Calculated properties

r2SCAN+U predicts that Cs2KNi3O6 in P6/mmm has an atomic volume of 18.2 Å^3/atom.

optB86b-vdW gives AlS3O9Cl3 in P-3 an atomic volume of 18.1 Å^3/atom.

HSEsol gives NiAs-type magnesium telluride an atomic volume of 25.6 Å^3/atom. In the lab, MgTe (P63mc) shows a volume of 32.42 Å³/atom (diffraction).

r2SCAN gives Sc3VN4 in P6_3/mmc an atomic volume of 10.5 Å^3/atom.

r2SCAN gives BaYAlTiO6 in Cm an atomic volume of 11.5 Å^3/atom.

r2SCAN gives Ba3LaRuO6 in R-3c an atomic volume of 16.9 Å^3/atom.

r2SCANh gives Li2Ge2Te3 in Cm an atomic volume of 26.1 Å^3/atom.

r2SCAN predicts that Mn2Co4GeSi in P4/mmm has an atomic volume of 11.2 Å^3/atom.